First-principles data

| Crystal | Symmetry | Case | Theory | Remark | top zone-centre optical mode [cm-1] | experiment |
|---|---|---|---|---|---|---|
| CdHgTe2 | P3m1 | +0.5% (0001) biaxial strain | DFT-LDA | without LO-TO splitting | 150 | - |
| MgSiN2 | R3m | on the lattice of MgGeN2 | GGA-PBEsol | without LO-TO splitting | 983 | unstrained MgSiN2 (wurtzite-derived orthorhombic, Pna21): highest zone-centre phonon = 1026 cm⁻¹ (powder, Raman) |
| B20 RuGe | P213 | +1.5% biaxial strain in the (001) plane | MACE-MPA-0+D3(BJ) (machine-learned potential) | without LO-TO splitting | 287 | - |
| HfPtS4 | P2/m | -4.5% axial strain in the [001] direction | MACE-MPA-0+D3(BJ) (machine-learned potential) | without LO-TO splitting | 348 | - |
| AlCNZr | P4/mmm | - | GGA-PBE | without LO-TO splitting | 590 | - |
| O5Ta2 | Cmmm | at 2.5 GPa | PET-MAD-S 1.6 (machine-learned potential) | without LO-TO splitting | 840 | - |
| CdNSbZr | P3m1 | - | PET-OMat-S (machine-learned potential) | without LO-TO splitting | 679 | - |
| BAl2AsSb2 | Cm | - | MACE-MPA-0 (machine-learned potential) | without LO-TO splitting | 441 | - |